DFT results

formula, symmetry, system, functional, remark, result, experiment
orthorhombic BaMg₃O₄, "Cmmm, No. 65", -, MACE-MPA-0 (machine-learned potential), without LO-TO splitting, maximum zone-center phonon frequency (no LO-TO splitting) 560 cm⁻¹, -
rhombohedral Zr₂IrCo, "R3̄m, No. 166", fixed Ti₂IrCo cell, r2SCAN meta-GGA, -, computed band gap 0.0 eV, -
orthorhombic Ba₂CaV₂O₇, "Cmc2₁, No. 36", -, PBE+U, -, largest atomic spin magnetic moment 0.980 μB, -
B2 RuGa, "Pm3̄m, No. 221", "biaxial ε∥ = -0.75%, (001) plane", GGA-PBEsol, -, average volume per atom 13 A^3/atom, unstrained RuGa (Pm-3m): volume = 13.64 Å³/atom (diffraction)
orthorhombic Ni₂Se₃, "Cmcm, No. 63", fixed Pd₂Se₃ cell, r²SCAN+rVV10, -, median optical transition energy 2.085 eV, -
cubic Ta₇Ni, "Pm3̄, No. 200", -, DFT-LDA, -, computed band gap 0.0 eV, -
LT-TiPtGe, -, "biaxial ε∥ = +2.4%, (110) plane", HSE06 hybrid DFT, -, computed minimum direct band gap 2.318 eV; harmonic average of the effective mass of holes over crystal directions 0.574 m0; strain energy 17.71 meV/atom; average in-plane stress (tensile positive) 6.542 GPa, -
trigonal Ta₂WVS₈, "P3m1, No. 156", -, rev-vdW-DF2, doubtful, average DOS within approximately ±0.4 eV of the Fermi level 0.459 states/eV per atom; degree of spin polarisation around EF -8.95 %, -
Li4Nb4SO7, Cm, +2.25% biaxial strain in the (001) plane, GGA-PBEsol, -, average volume per atom 11 A^3/atom, -
tetragonal Na₂AlBO₄, "I4̄, No. 82", -, SevenNet-l3i5 (machine-learned potential), -, K0 100 GPa, -
tetragonal Ta₄Au, "I4/m, No. 87", -, HSE06 hybrid DFT, -, computed band gap 0.0 eV, -
K2YAsO4, P2/m, -, GGA-PBEsol, -, E_f -2.0 eV atom⁻¹, -
trigonal BaPb₂Te₃, "P3̄m1, No. 164", -, DFT-LDA, -, conduction-band effective mass 0.17 m0, -
tetragonal FrCsPtH₂, "P4/nmm, No. 129", -, PET-MAD-S 1.6+D3(BJ) (machine-learned potential), -, E_f -0.4 eV atom⁻¹, -
cubic Ba₂GdSbO₆, "Fm3̄m, No. 225", -, r2SCAN meta-GGA, -, largest atomic spin magnetic moment 6.739 μB, -
tetragonal CoPdAs, "P4/nmm, No. 129", -, SCAN, -, average DOS within approximately ±0.2 eV of the Fermi level 0.190 states/eV per atom, -
tetragonal ZnAs₂, "I4₁22, No. 98", -, HSE06 hybrid DFT, doubtful: it includes the strain energy of another functional's geometry, E_f -0.2 eV atom⁻¹, "ZnAs2 (P21/c): formation enthalpy = -73.61 kJ/mol, or -0.2543 eV/atom (emf of a molten-salt cell)"
monoclinic SiO₂, "C2/m, No. 12", -, r2SCAN meta-GGA, -, E_f -2.9 eV atom⁻¹, SiO2 (α): formation enthalpy = -910.86 kJ/mol (298 K)
trigonal Sr₃Ga₃Ge₂TaO₁₄, "P321, No. 150", "biaxial ε∥ = +3%, (0001) plane", TM, -, conduction-band effective mass 0.39 m0, -
tetragonal In₂CS, "I4̄2d, No. 122", "uniaxial strain ∥ [110]: +4.5%, transverse dimensions constant", GGA-PBEsol, -, harmonic average of the effective mass of holes over crystal directions 0.115 m0; median optical transition energy 3.936 eV; strain energy 16.61 meV/atom; stress along the uniaxial loading direction (positive for tension) 5.668 GPa, -
monoclinic C₂H₉N₄O₄As, "Cc, No. 9", -, r²SCAN+D3(BJ)-ATM, -, average volume per atom 9 A^3/atom, -
tetragonal Ti₅Co₃, "P4/mmm, No. 123", under 3 GPa, r2SCAN meta-GGA, -, volumetric strain -2.005 %, -
Sr2Co2In, Immm, no spin, GGA-PBEsol, -, average volume per atom 22 A^3/atom, -
tetragonal MnPd₉Au₂, "P4/mmm, No. 123", -, vdW-DF-cx, doubtful: it includes the strain energy of another functional's geometry, E_f -0.1 eV atom⁻¹, -